With r2SCAN meta-GGA, we obtain for Ba3Sc2O5Se [P4/mmm] a static permittivity of 23.2. Calculations on Ba2Nd2Fe4O11 (barium neodymium iron oxide) [#65] with r²SCAN+U and HSE06 yield a static permittivity of 28.6. With r²SCAN+U and HSE06, we obtain for MnO8Se2Sr [#148] a static permittivity of 12.0. With r²SCAN+U and HSE06, we obtain for Cu2FeF9 (copper iron fluoride) [#164] a static permittivity of 7.3. With r2SCAN meta-GGA, we obtain for melilite-type distrontium magnesium disilicate a static permittivity of 7.8. Experiment gives Sr2MgSi2O7 (P-421m) a static permittivity of 8.3 (polycrystal, microwave measurement). Calculations on potassium cuprate(III) [#63] with r2SCAN meta-GGA yield a static permittivity of 6.1. Calculations on brenkite (CCa2F2O3) with r2SCAN meta-GGA yield a static permittivity of 14.0. Calculations on Ba2Ti6O13 (barium titanium oxide) [#12] with r²SCAN+U and HSE06 yield a static permittivity of 35.0. Calculations on F2Ga2GeO4 [#62] with r2SCAN meta-GGA yield a static permittivity of 8.2. Calculations on Bi2InCrO6 (bismuth indium chromium oxide) [#14] with r²SCAN+U and HSE06 yield a static permittivity of 76.0. Calculations on SmB3O6 [C2/c] with r2SCAN meta-GGA yield a static permittivity of 8.5. With r2SCAN meta-GGA, we obtain for Y3MgAlS7 (yttrium magnesium aluminum sulfide) [#173] a static permittivity of 15.0. Calculations on MgAu2F8 [P21/c] with r2SCAN meta-GGA yield a static permittivity of 4.3. Calculations on aluminium monoxycarbide [#166] with r2SCAN meta-GGA yield a static permittivity of 14.5. With r2SCAN meta-GGA, we obtain for scheelite-type neodymium orthoarsenate a static permittivity of 12.3. With r2SCAN meta-GGA, we obtain for LiO4SiY [#14] a static permittivity of 8.5.